Simulation summary

Within rev-vdW-DF2, rhombohedral lanthanum aluminate is found to have a formation energy per atom of -3.5 eV per atom. In the lab, it shows a formation enthalpy of -3588 kJ/mol for La2Al2O6 (298 K).

Within HSEsol, rubidium iron molybdate in P-3m1 is found to have a formation energy per atom of -2.0 eV per atom.

Within RPA, rubidium metaborate in R-3c (structure from r2SCAN relaxation) is found to have a formation energy per atom of -2.5 eV per atom. In the lab, it shows a formation enthalpy of -971 kJ/mol (298 K).

Within SCAN, hexagonal Na3Sb in P63/mmc is found to have a formation energy per atom of -0.5 eV per atom. Measurements on Na3Sb (P63/mmc) find a formation enthalpy of -197.6 kJ/mol.

Within PBE+D3, InHfPd2 in Fm-3m is found to have a formation energy per atom of -0.7 eV per atom.

Within rVV10, PtAs2 in Pa-3 is found to have a formation energy per atom of -0.5 eV per atom. Experimentally, it has a formation enthalpy of -176 kJ/mol (give or take 0.051, at 298 K, from decomposition pressures by torsion effusion).

B2 YAu in Pm-3m was studied in r2SCAN0, where its formation energy per atom equals -0.9 eV per atom.

Within r2SCAN, aluminum oxychloride in Pmmn is found to have a formation energy per atom of -2.6 eV per atom. Experimentally, AlOCl (Pmmn) has a formation enthalpy of -794.8 kJ/mol (powder, 298 K, solution calorimetry).

orthorhombic aluminum tungstate was studied in revTPSS, where its formation energy per atom equals -2.3 eV per atom.

D024 HfPd3 in P63/mmc was studied in PET-OMat (a learned potential that was trained on PBE), at its own relaxed structure and not DFT's, where its formation energy per atom equals -0.9 eV per atom. When it is measured, the formation enthalpy is -354 kJ/mol.

Within PBE, A15 AuZr3 is found to have a formation energy per atom of -0.4 eV per atom.

Within PBEsol, α-GeTe in R3m is found to have a formation energy per atom of -0.1 eV per atom. Experiment gives it a formation enthalpy of -7.8 kcal/mol (298 K).